Simulation summary

Q: What does PET-OMat-S+D3(BJ) (machine-learned potential) give for Ga3PAsSb (space group Imm2) (-0.5% biaxial strain in the (001) plane)?
A: The average volume per atom is 23.7 Å³/atom.

Q: What does LDA give for SnTiSr₂O₆ (space group P4mm, #99) (under biaxial strain of +2.25% in the (001) plane)?
A: The cell length a is 5.679 Å, the lattice constant c is 3.910 Å, the density ρ is 5.764 g/cm³, the average nearest-neighbor distance is 2.097 Å, the shortest Sn nearest-neighbour distance is 1.952 Å and the longest Sn–X distance (X = first-shell neighbor) is 2.055 Å.

Task: estimate the PBEsol result for ScSi₂NbTe₈ (space group Cm, #8) (-0.75% strain applied along the [010] axis).
Answer: cell length a 15.83 Å, lattice constant b 3.782 Å, lattice constant c 10.71 Å, density ρ 6.288 g/cm³, average nearest-neighbor distance 2.675 Å and shortest Si nearest-neighbour distance 2.600 Å

Q: What does r²SCAN give for Cr₂CdTe₄ (space group Fd3̄m, #227)?
A: The net spin moment is 0.86 μ_B/atom.

Q: What does PBEsol give for GaAl3N4 (space group Pm) (-2% biaxial strain in the (010) plane)?
A: The min. optical phonon freq. at Γ (imag. as negative) is 174.7 cm⁻¹, the relative permittivity ε_r (electronic contribution, averaged over directions) is 4.807 and the static refractive index n(0) averaged over directions is 2.192.

Q: What does r²SCAN give for a sheet of Ge2SeTe (+2% biaxial strain in its plane)?
A: The electron affinity is 3.68 eV.

Task: estimate the PBE+U result for Ga₃CoEu₈ (space group P6₃mc, #186).
Answer: cell length a 10.88 Å and lattice constant c 7.489 Å

As measured, unstrained RuTa (L1_0, P4/mmm) has a density of 14.83 g/cm³. As measured, unstrained RuTa (P4/mmm) has a = 3.053, c = 3.389 Å (diffraction).
Q: What does PBE give for beta′-RuTa (+3.6% strain applied along the [100] axis)?
A: The lattice constant c is 3.362 Å, the density ρ is 14.52 g/cm³, the average nearest-neighbor distance is 2.762 Å, the shortest Ru nearest-neighbour distance is 2.762 Å, the longest Ru–X distance (X = first-shell neighbor) is 3.362 Å and the ⟨ε_⊥⟩ is -1.327 %.

Q: What does r²SCAN+rVV10 give for Bi₂GaLaO₆ (space group R3, #146)?
A: The average volume per atom is 14.6 Å³/atom.

Q: What does PBEsol give for KHP₂O₆ (space group R32, #155)?
A: The density ρ is 4.114 g/cm³, the average nearest-neighbor distance is 1.796 Å, the cell length a is 4.763 Å, the lattice constant c is 12.21 Å and the avg. NN distance at the K site (3 neighbors) is 2.235 Å.

Task: estimate the PBEsol result for a 2D sheet of Sn₂SSe₃ (lattice parameters set to W₂SSe₃ values) (remark: doubtful: a control may not isolate what it is meant to, or may not be quite as described).
Answer: D(E) averaged from about 0.2 eV below to about 0.2 eV above E_F 0.421 states/eV per atom

Q: What does PBE give for delafossite TaAgN₂?
A: The effective mass of electrons is 0.35 m0.

Task: estimate the PBE result for LiNaB₂Cl₈ (space group Amm2, #38) (remark: doubtful).
Answer: hole conductivity effective mass (directional harmonic mean) 2.696 m0

Q: What does HSE06 give for Al₂PAs (space group P4̄m2, #115) (lattice parameters set to Ga₂PAs values)?
A: The theoretical direct gap E_g,dir is 2.115 eV.

In experiments on ZrGeO4 (I41/a), the highest zone-centre phonon is 802 cm⁻¹ (powder, Raman spectroscopy).
Q: What does PBEsol give for zirconium germanate (space group P4/mmm, #123) (remark: without LO-TO splitting)?
A: The highest Γ-point phonon frequency is 674 cm⁻¹.

Task: estimate the optB88-vdW result for CsKHCl (space group P4mm).
Answer: hole conductivity effective mass (directional harmonic mean) 1.303 m0, stiffness matrix element C11 22.43 GPa, stiffness matrix element C12 12.89 GPa, stiffness matrix element C13 6.56 GPa and stiffness matrix element C33 29.58 GPa